## NiRh2Bi6 [P21/c]
DFT (r2SCAN) results
formation energy: -0.1 eV/atom

## Zn2As2O7 [P-3]
r2SCAN+rVV10 results
formation energy: -1.4 eV/atom

## orthorhombic SnTlK3O2F4 [#41]
r2SCAN+rVV10 results
formation energy: -2.4 eV/atom

## Bi8Se9 [R-3m]
r2SCAN+rVV10 results
formation energy: -0.4 eV/atom
observed: formation enthalpy = -500 kJ/mol (powder, 298 K, EMF of concentration cells)